Simulation summary

| compound | space group | case | method | remark | WF [eV] | observed |
|---|---|---|---|---|---|---|
| MnNbP | Pnma, no. 62 | (010) face, 7.1 Å thick film | DFT (r2SCAN) | doubtful | 4.27 | - |
| KFe2As2 | I4/mmm | (101) surface, 3.6 Å film | DFT (PBE) | - | 4.25 | - |
| NiFe | P-6m2 | (11-20) surface, 7.4 Å film | DFT (PBEsol) | - | 4.34 | - |
| NiMnO₂ | P4/mmm, no. 123 | (110) face, 4.4 Å thick film | DFT (PBE) | not the ground state | 3.96 | - |
| Ag2In3 | - | (0001) film, about 12 Å thick, with Sn for the outermost In | r2SCAN+rVV10 | - | 4.35 | - |
| TaSiAs | P4/nmm | (100) surface, 3.5 Å film | DFT-LDA | - | 5.03 | - |
| CuMnAs | P4/nmm | (100) surface, 8.9 Å film | DFT (PBE) | not the ground state | 4.32 | - |
| graphite (C) | P63/mmc | sheet, 4 layers | rev-vdW-DF2 | doubtful | 4.47 | C (graphene, P63/mmc): work function = 4.6 eV (monolayer) |
| CaBi2 | Cmcm | (001) surface, 9.1 Å film | DFT (r2SCAN) | - | 3.69 | - |
| ordered PtGe₀.₅Si₀.₅ | Pmn2₁, no. 31 | (100) face, 7.2 Å thick film | WC | - | 4.83 | - |
| Ti2Pt2GeSi | R3m | (11-20) surface, 6.2 Å film | DFT (r2SCAN) | - | 4.29 | - |
| SnSi₄C₃Ge₂ | R3m, no. 160 | (112̄0) face, 5.3 Å thick film | r2SCAN+SOC | - | 4.62 | - |